Simulation summary

| Crystal | Space group | Case | Method | Result | experimental value |
|---|---|---|---|---|---|
| MgNbVB6 | P-6m2 | - | r²SCAN | compression modulus 244 GPa | - |
| Na3Mn3SbP2 | P4/nmm | - | r²SCAN+rVV10 | site magnetic moment (max.) 3.99 μB; Js 0.00 T; energy change from FM to the most stable non-FM ordering -468 meV per magnetic atom | - |
| Ga3AlO6 | Cm | - | r²SCANh | ΔHf -2.42 eV per atom | - |
| Hg3AlAsTe3 | R3m | - | r²SCAN+rVV10 | compression modulus 45 GPa | - |
| La2Te2S | Ibam | - | PBE | density 5.55 g/cm³; formation energy with respect to competing phases 65 meV atom⁻¹; cohesion energy 5.04 eV per atom | - |
| Cs2SiCl6 | Fm-3m | - | r²SCAN+rVV10 | density 3.28 g/cm³; formation energy with respect to competing phases -15 meV atom⁻¹; cohesion energy 3.47 eV per atom | - |
| Mo3S2Cl6 | Cm | - | PBEsol | magnetic moment per atom 0.00 μ_B/atom | - |
| LiBaBr3 | Ama2 | - | r²SCAN | volume per atom 30.0 Å³ per atom | - |
| MoMnP | P-62m | - | r²SCAN | magnetic moment per atom 0.00 μ_B/atom | - |
| tantalum monoboride (TaB) | I4_1/amd | - | PBE | density 14.01 g/cm³; formation energy with respect to competing phases 21 meV atom⁻¹; cohesion energy 7.99 eV per atom; N(EF) 0.24 per eV per atom | TaB (Cmcm): density 14 g/cm³ (ceramic, bulk density) |
| Ti2RhSi2 | P4/mbm | - | r²SCAN | density 5.83 g/cm³; cohesion energy 5.76 eV per atom; N(EF) 0.517 per eV per atom | - |
| YC7I2 | C2/m | - | r²SCAN | ΔHf -0.44 eV per atom | - |
| Ti2Mn4Pd3 | P4/nmm | - | r²SCAN | site magnetic moment (max.) 3.98 μB; Js 0.00 T; magnitude of the spin polarisation of the Fermi-level density of states 0.0 %; energy change from FM to the most stable non-FM ordering -257 meV per magnetic atom | - |
| Rb2PtAs2 | P2_1/c | - | r²SCAN | density 4.32 g/cm³; cohesion energy 3.07 eV per atom; N(EF) 0.525 per eV per atom | - |
| cesium hexafluorouranate(V) (CsUF6) | R-3 | - | r²SCAN | volume per atom 19.2 Å³ per atom | volume 19.58 Å³/atom (diffraction) |
| Tl3InTe3 | P-1 | - | r²SCAN+rVV10 | magnetic moment per atom 0.00 μ_B/atom | - |
| NaCuSe | P6_3/mmc | - | r²SCAN | volume per atom 19.9 Å³ per atom | NaCuSe (P4/nmm): volume 19.11 Å³/atom (diffraction) |
| K2AgF6 | C2/m | compare: mixture | PBEsol | GGA-PBEsol atomic volume 15.12 Å³ per atom; E_f (PBEsol) -1.828 eV per atom; highest PBEsol on-site magnetic moment 0.33 μB | - |
| CuAl | R3 | - | r²SCAN | computed bandgap 0.00 eV | CuAl (body-centered orthorhombic): band gap 0 eV (metallic, no gap) |
| K2AgNbS4 | Fddd | - | HSE06 | computed bandgap 3.06 eV | - |
| TlBi2O4Cl | P4/mmm | - | HSE06 | computed bandgap 2.41 eV | - |
| Li3MgCo4O8 | R-3m | - | r²SCAN+U | site magnetic moment (max.) 2.59 μB; energy change from FM to the most stable non-FM ordering 2 meV per magnetic atom | - |
| SrCa2Ge2O7 | I4/mmm | - | r²SCANh | ΔHf -2.61 eV per atom | - |
| B2SeS2 | P1 | - | r²SCAN+rVV10 | ΔHf -0.35 eV per atom | - |